Formula & Symmetry & Case & Functional & Remark & Result & lab value \\
\hline
Ca2Mg3Si & R-3m, #166 & Sb_Si defect, substituted fraction x = 1/4 & PBE & - & density of states N(E) averaged over approximately EF ± 0.4 eV 0.614 states/eV per atom & - \\
α-platinum dioxide & P-3m1, #164 & ultrathin sheet, number of layers: 4 & r²SCAN & - & CBM effective mass 0.91 m0 & - \\
ordered PbS0.6Se0.4 & R-3m, #166 & (11-20) surface plane, film thickness 4.2 Å & LDA & - & computed min. direct gap 1.477 eV & - \\
ordered In0.5Ga0.5P & Cm, #8 & Hf_In defect (site 1 of 2), 16.7% Hf-doped & PBEsol & - & cell parameter a 6.923 angstrom; lattice parameter b 12.04 angstrom; cell length c 6.887 angstrom; mean distance between the dopant and its 4 nearest neighbours 2.487 angstrom; volume change per atom 0.198 % & - \\
O5TaV & P2/m, #10 & - & PBEsol & - & mean V–neighbor distance (5 nearest neighbors) 1.807 angstrom & - \\
ordered Ta0.25Nb0.75N & P-6m2, #187 & (11-20) surface plane, film thickness 6.0 Å & PBE & - & work function φ 3.86 eV & - \\
In2AlN3 & P3m1 & neutral In-on-Al antisite (site 1 of 2), 36-atom cell & PBE & - & computed largest spacing between adjacent energy levels near the Fermi level 0.260 eV; computed E_LUMO − E_HOMO 0.260 eV & - \\
CN4Ti5 & C2/m, #12 & - & PBEsol & - & cell parameter a 9.905 angstrom; lattice parameter b 2.984 angstrom; cell length c 7.315 angstrom & - \\
aluminum niobate & Pbcn, #60 & - & HSE06@PBE & - & computed Eg 4.75 eV & - \\
CdMgTe3Zn & P3m1, #156 & Sb_Te defect (next to 4 Cd), substituted fraction x = 1/18 & PBE & doubtful: the moment doesn't fit the electron count, so bands are partly filled on this k-mesh & net μ_spin per cell 0.556 Bohr magnetons; highest spin magnetic moment among all atomic sites 0.093 Bohr magnetons & - \\
Ag9In2Sn & P2/m, #10 & V_Ag⁰ defect (site 2 of 4), 24 atoms per supercell, pure elements as reference & PBEsol & - & formation energy E_f 0.63 eV & - \\
ordered MnS0.5Te0.5 & R3m, #160 & - & PBEsol & - & magnetic moment per atom 2.43 μ_B/atom & - \\
CdPbPt & P4/nmm, #129 & - & LDA & doubtful: the k-mesh, or the interpolation on it, may be too coarse & total DOS at the Fermi energy 0.429 states/eV per atom & - \\
ordered Ta0.5Nb0.5As2 & Cm, #8 & (010) surface plane, film thickness 5.1 Å & r²SCAN & - & average nearest-neighbor distance 2.546 angstrom; distance between the top and bottom atomic planes of the slab 3.948 angstrom; min. internuclear distance 2.436 angstrom & - \\
Co3Mn & P4/mmm, #123 & - & PBEsol & - & density of states N(E) averaged over approximately EF ± 0.2 eV 1.216 states/eV per atom; average electron speed at the Fermi level 2.011 10⁵ m/s; spin polarization P close to the Fermi level -24.77 %; highest spin magnetic moment among all atomic sites 2.837 Bohr magnetons & Co0.75Mn0.25 (alloy, Fm-3m): ordered moment = 0.6 μB (for Co, average moment) \\
Ag2Pt3 & C2/m, #12 & (001) surface plane, film thickness 9.0 Å & r²SCAN & - & density of states N(E) averaged over approximately EF ± 0.2 eV 0.745 states/eV per atom & - \\
InGaAsSb & R3m & (11-20) surface, 4.4 Å film & PBE & - & average nearest-neighbor distance 2.552 angstrom; distance between the top and bottom atomic planes of the slab 2.840 angstrom; min. internuclear distance 2.472 angstrom & - \\
GePb & F-43m, #216 & (110) surface plane, film thickness 11.4 Å & LDA & doubtful: it includes the strain energy of another functional's geometry & E_surf 0.70 J/m2 & - \\
Cu2LaSi2 & I4/mmm, #139 & - & PBEsol & - & average volume per atom 16.7 Å^3/atom & - \\
chalcopyrite zinc tin antimonide & - & - & PBEsol & - & E_f -0.02 eV per atom & - \\
WS2 & P63/mmc & sheet, 2 layers & LDA & - & CBM effective mass 0.59 m0 & - \\
PtSn4 & Ccce, #68 & (001) surface plane, film thickness 6.4 Å & r²SCAN & doubtful & density of states N(E) averaged over approximately EF ± 0.2 eV 0.447 states/eV per atom & - \\
cadmium chloride & R-3m, #166 & ultrathin sheet, number of layers: 3 & rev-vdW-DF2 & - & cleavage energy 0.20 J/m2 & - \\
bromellite (beryllium oxide) & - & (10-10) surface plane, film thickness 14.0 Å & MACE-MPA-0 (machine-learned potential) & - & E_surf 1.41 J/m2 & - \\
ordered Al0.25Ga0.75N & Cm, #8 & - & HSE06@PBE & - & computed Eg 3.49 eV & Al0.25Ga0.75N (alloy, amorphous): optical gap = 4.1 eV (film, from transmission cutoff near 300 nm, UV-visible transmission) \\
θ-Al2Cu & I4/mcm & Pd substituting for Cu, 1 in 8 & rVV10 & - & density of states N(E) averaged over approximately EF ± 0.4 eV 0.356 states/eV per atom & - \\
Nb2W2Se5Te3 & P3m1 & neutral Nb vacancy (next to 6 Se), 36-atom cell & LDA & - & density of states N(E) averaged over approximately EF ± 0.4 eV 0.446 states/eV per atom & - \\
HfRu2Si2Sr & P4mm, #99 & V_Hf⁰ defect, periodic cell with 24 atoms & revPBE & - & density of states N(E) averaged over approximately EF ± 0.4 eV 0.591 states/eV per atom & - \\
Ru2Ni2Cu & C2/m & - & PET-OMat-S (machine-learned potential) & - & lowest optical-branch frequency at the BZ center (negative for an imaginary mode) 139.9 cm⁻¹ & - \\
ZnSiN2 & R3m & (11-20) surface, 4.6 Å film & PBE & - & computed Eg 1.02 eV & - \\
ordered AlSe0.5S0.5 & Pmn2_1, #31 & (100) surface plane, film thickness 5.6 Å & PBE & - & electron affinity (EA) 4.41 eV & - \\
FePdSi2 & P21 & (001) surface, 4.7 Å film & optB86b-vdW & doubtful & computed Eg 0.20 eV & - \\